Simulation summary

Crystal  Space group  Case  Theory  Average volume per atom [Å^3/atom]  lab value
wurtzite zinc sulfide  -  under biaxial strain of -2.4% in the (11-20) plane  PET-OMat-S (machine-learned potential)  19.7  unstrained ZnS (P63mc): volume 19.81 Å³/atom (diffraction)
monoclinic ordered Sn0.5Ge0.5O2  P2_1/c  under biaxial strain of -0.5% in the (001) plane  DFT-PBE  11.1  -